Compound	Space group	Case	Functional	Remark	Result	experiment
Li2CdSiSe4	Pmn2_1, No. 31	-	r2SCAN	doubtful	hole mass (harmonic mean over directions) 1.373 m_e	-
Na3MoO4	I-42m, No. 121	-	PBEsol	doubtful: the gap is so narrow that the bands may be inverted	hole mass (harmonic mean over directions) 4.029 m_e	-
SbAlAs2	P3m1, No. 156	-	TASK	-	hole mass (harmonic mean over directions) 0.259 m_e	-
C5H10N2O7P2	P-1, No. 2	under 2 GPa	rVV10	doubtful	hole mass (harmonic mean over directions) 3.358 m_e	-
pyrite-type SiN2	-	under biaxial strain of +1.2% in the (001) plane	mBJ	doubtful	hole mass (harmonic mean over directions) 0.742 m_e	-
Sr3Bi2	R-3c, No. 167	-	LDA	-	hole mass (harmonic mean over directions) 0.191 m_e	-
MgSc2HfO6	P-6m2, No. 187	-	r2SCAN	-	hole mass (harmonic mean over directions) 1.255 m_e	-
NaTaO2	P6_3/mmc, No. 194	-	r2SCAN	-	hole mass (harmonic mean over directions) 0.661 m_e	-
Zn2SiO4-II	-	-3% axial strain along [001] at fixed cross-section	LDA	doubtful	hole mass (harmonic mean over directions) 2.781 m_e	-
ordered Zr0.5Ti0.5O2	Pmmm, No. 47	[010] axis strained uniaxially by +2.4%	rSCAN	-	hole mass (harmonic mean over directions) 2.559 m_e	-
Al2B6N5P3	P3m1	-	LAK	-	hole mass (harmonic mean over directions) 0.362 m_e	-
C4H16B5NO11	P1, No. 1	under biaxial strain of +1.5% in the (001) plane	r²SCAN+D3(BJ)	doubtful: the cell isn't fully relaxed	hole mass (harmonic mean over directions) 8.895 m_e; energy relative to the unstrained cell 0.330 meV/atom; mean in-plane stress, positive in tension 0.398 GPa	-
2H-BaNiO3	-	-	vdW-DF3-opt2	doubtful	hole mass (harmonic mean over directions) 2.186 m_e	-
Sc2O3	Pbca, No. 61	under biaxial strain of +3.6% in the (100) plane, other dimensions fixed	r2SCAN	doubtful	hole mass (harmonic mean over directions) 1.608 m_e	-
SnPt4S10	C2/m, No. 12	-	r²SCAN+D3(BJ)	-	hole mass (harmonic mean over directions) 1.479 m_e	-
Sr4ZnCdSi4O2S12	P-4, No. 81	[100] axis strained uniaxially by +3%	r²SCAN+D3(BJ)-ATM	-	hole mass (harmonic mean over directions) 1.372 m_e; energy relative to the unstrained cell 4.172 meV/atom; uniaxial stress, positive in tension 1.982 GPa	-
HfSnO4	P-4m2, No. 115	under 12 GPa	PBEsol	-	hole mass (harmonic mean over directions) 1.412 m_e	-
Cs2HfF4I2	I4/mmm	-	PBEsol	doubtful	hole mass (harmonic mean over directions) 3.874 m_e; Poisson's ratio (Hill average) 0.368	-
Cs2CdClI3	Immm, No. 71	-	mBJ	doubtful	hole mass (harmonic mean over directions) 3.711 m_e	-
2H-WSe2	-	under +2.25% shear between [1-100] and [11-20]	GFN1-xTB (tight binding)	-	hole mass (harmonic mean over directions) 0.770 m_e; energy relative to the unstrained cell 2.362 meV/atom; shear stress 1.782 GPa	WSe2 (monolayer, P63/mmc): hole mass = 0.45 m_e (monolayer, temperature dependence of Shubnikov-de Haas oscillation amplitude)
TiGeSi2O8	P3, No. 143	-	PBEsol	doubtful	hole mass (harmonic mean over directions) 2.097 m_e	-
CdP2	Pna2_1, No. 33	-	PBEsol	-	hole mass (harmonic mean over directions) 0.535 m_e	-
dry ice (CO2)	-	under 1.5 GPa	TASK	doubtful	hole mass (harmonic mean over directions) 4.721 m_e	-
C26H18Se2	P-1, No. 2	under 2 GPa	rVV10	doubtful: two programs disagree under rVV10	hole mass (harmonic mean over directions) 3.173 m_e	-